Simulation summary

Q: What does GGA-PBE give for Ba2MgB6O12 (space group R-3, #148)?
A: The length of lattice vector a is 7.151 angstrom and the lattice parameter c is 17.07 angstrom.
In the lab, it shows a = 7.094, c = 16.721 Å (293 K, diffraction).

Q: What does PBE+D4 give for In2PN (space group P-4m2, #115)?
A: The maximum phonon frequency at Γ (simulation cell) is 453.8 1/cm.

Q: What does r²SCAN give for ordered Sn0.25Ge0.75O2 (space group P2, #3)?
A: The average bond length from Ge to its 6 closest atoms is 1.910 angstrom.

Q: What does GGA-PBE give for hafnium tungsten oxide (HfWO4) (space group P4/mmm, #123)?
A: The near-Fermi-level density of states (DOS, window half-width ≈ 0.2 eV) is 0.750 states/eV per atom.

Task: estimate the GGA-PBEsol result for tin on the antimony site (Sn(Sb)) (site 1 of 3) in a sheet of BiSb3Se6 (1/6 substitution) (remark: doubtful: the moment doesn't fit the electron count, so bands are partly filled on this k-mesh).
Answer: total spin moment ms of the cell 0.775 μB and maximum local spin moment 0.109 μB

Task: estimate the GGA-PBE result for a (0 0 1) slab of low cristobalite (silicon(IV) oxide) (thickness t = 10.6 Å).
Answer: surface energy σ 1.88 J/m²
Experimentally, SiO2 (amorphous) has a mean surface energy of 0.26 J/m² (siloxane (Si-O-Si) surface).

Task: estimate the GGA-PBE result for the Nb-Co compound Nb3Co8 (space group C2/m, #12).
Answer: minimum nearest-neighbour distance 2.508 angstrom

Task: estimate the PBE0@PBE result for an ordered Mg0.25Zn0.75O(0 1 0) slab (space group Cm, #8) (thickness t = 6.5 Å) (remark: doubtful: differences from other cells or methods may come from unequal k-meshes, smearings or other settings).
Answer: computed E_gap 4.33 eV
Experimentally, Mg0.25Zn0.75O (alloy, P63mc) has a band gap of 3.83 eV (film, optical absorption).

Task: estimate the AM05 result for a MoSi2-type Ti2Pd(1 0 0) slab (space group I4/mmm, #139) (thickness t = 7.7 Å).
Answer: WF 3.08 eV

Task: estimate the GGA-PBEsol result for a (11-20) slab of indium gallium arsenide (InGa2As3) (space group P3m1, #156) (thickness t = 8.2 Å).
Answer: surface energy σ 0.59 J/m²

Q: What does HSE give for a 2D sheet of copper monochloride (space group P4_2/ncm, #138) (3-layer)?
A: The computed lowest direct band-gap energy E_dir is 3.782 eV.
When bulk CuCl (F-43m) is measured, the band gap is 3.4 eV (4 K).

Task: estimate the MACE-MPA-0 (machine-learned potential) result for tantalum on the hafnium site (Ta(Hf)) in D023 hafnium trialuminide (1/10 substitution).
Answer: substitution energy 0.62 eV

Q: What does GGA-PBEsol give for a neutral germanium-site vacancy (V(Ge)) (next to 1 Ge and 3 Si) in ordered Ge0.4Si0.6 (space group P-1, #2) (Ge-rich limit, 30-atom supercell) (remark: doubtful)?
A: The defect formation energy is 3.21 eV.

Task: estimate the GGA-PBEsol result for silicon on the germanium site (Si(Ge)) in lithium silver zinc germanide (Li4Ag2ZnGe) (space group R3m, #160) (1/4 substitution) (remark: doubtful).
Answer: substitution energy 0.19 eV

Q: What does WC give for a B3PAsSb(11-20) slab (space group P3m1, #156) (thickness t = 3.4 Å)?
A: The computed E_gap is 1.32 eV.

Q: What does GGA-PBE give for zinc-blende aluminum monophosphide?
A: The mean atomic volume is 20.9 A^3/atom.